With r²SCAN, we obtain for the (1 0 1) facet of Nb<sub>4</sub>NiP (P4/mcc, tetragonal) (thickness t = 7.7 Å) a surface energy of 2.38 J/m2.
Calculations on Si substituting for Sb in Rb2SnSb2 (C2/c) (1 in 12) with HSE yield a computed widest gap near the Fermi level of 0.990 eV, a computed gap between filled and empty levels of 0.990 eV, a net spin moment of the cell of 1 μB and a largest spin moment on one atom of 0.367 μB.
As measured, VO2 (P42/mnm) has a volume of 9.77 Å³/atom (diffraction). With r²SCAN, we obtain for rutile VO2 (P42/mnm) a volume of 9.8 Å³/atom.
With WC, we obtain for the (1 1 0) facet of CuLa<sub>4</sub>Zn (P4/mmm, tetragonal) (thickness t = 5.2 Å) (remark: doubtful: it includes the strain energy of another functional's geometry) a surface energy of 1.00 J/m2.
Calculations on CaCu<sub>2</sub>MgP<sub>2</sub> (P-3m1, trigonal) with r²SCAN yield a lattice constant a of 3.963 Å, a lattice constant c of 7.362 Å, a density of 4.204 g/cm³, a mean distance to the nearest neighbour of 2.492 Å and a shortest distance between two atoms of 2.294 Å.
With LDA+U, we obtain for As<sub>2</sub>F<sub>12</sub>Mn (P-1, triclinic) a largest spin moment on one atom of 4.630 μB.
Calculations on CoRhRu (Pmm2, orthorhombic) with GGA-PBEsol yield a net moment of 0.41 μB/atom.
With r²SCAN, we obtain for La<sub>2</sub>NiY (P4mm, tetragonal) an energy of formation of -0.11 eV/atom.